Simulation summary

BaAgV<sub>2</sub>F<sub>11</sub> (I4/m, no. 87)
functional: r2SCAN
magnetic moment: 0.13 μB/atom

In<sub>3</sub>GaP<sub>4</sub> (P-43m, no. 215)
functional: revPBE+D3(BJ)
energy relative to the Amm2 order: -8.058 meV/atom

MgSn<sub>3</sub>O<sub>4</sub>, 2D form
functional: PBEsol
remark: doubtful
electron affinity: 2.79 eV

InGaS<sub>2</sub> (R3m, no. 160)
functional: r2SCAN+rVV10
lowest optical phonon at the zone centre (negative if imaginary): 60.95 cm⁻¹

GaAlP<sub>2</sub> (R3m, no. 160), (0001) biaxial strain, ε<sub>∥</sub> = -3.6%, ε<sub>⊥</sub> = 0
functional: PBEsol
remark: without LO-TO splitting
highest zone-center phonon: 485 cm-1

SrTiO3 (P4mm)
functional: rigid-ion Morse (force field)
remark: doubtful
bulk modulus: 169 GPa
expt.: SrTiO3 (cubic perovskite, Pm-3m): bulk modulus = 177 GPa (resonant ultrasound spectroscopy)

zinc-blende GaN
functional: rSCAN
volume: 11.7 Å³/atom
expt.: GaN (P63mc): volume = 11.52 Å³/atom (diffraction)

Cu<sub>2</sub>InGaO<sub>4</sub> (P-3m1, no. 164), uniaxial strain ε = -1% along [0001]
functional: PBEsol
mean transverse strain: 0.420 %

matlockite-type CaFBr
functional: PBEsol
density: 3.885 g/cm³
mean distance to the nearest neighbour: 2.565 Å
lattice constant a: 3.839 Å
lattice constant c: 8.062 Å
mean distance from the Br site to its 13 nearest neighbours: 3.423 Å
expt.: a = 3.883, c = 8.05 Å

hcp Ag
functional: PET-MAD-S 1.6 (machine-learned potential)
remark: without LO-TO splitting
highest zone-center phonon: 161 cm-1

zinc-blende ZnSe (F-43m)
functional: GW (G₀W₀@PBE)
calculated smallest direct gap: 2.601 eV
expt.: band gap = 2.82 eV (zincblende, direct)

In2SeS, sheet
functional: HSE06@PBE
remark: doubtful
electron affinity: 4.52 eV

Ge<sub>3</sub>Si<sub>5</sub> (Pmm2, no. 25)
functional: PET-OMat-S (machine-learned potential)
bulk modulus: 74 GPa

Cr2NbC3 (P-3m1)
functional: PBE
density of states at the Fermi level: 0.792 states/eV per atom
spin polarisation near the Fermi level: 37.45 %
largest spin moment on one atom: 1.536 μB

Hg<sub>3</sub>Li (P6<sub>3</sub>/mmc, no. 194)
functional: r2SCAN
volume: 21.6 Å³/atom

SiGe (P3m1), +1.2% biaxial strain in the (0001) plane
functional: PET-OMAD-S (machine-learned potential)
lowest optical phonon at the zone centre (negative if imaginary): 61.65 cm⁻¹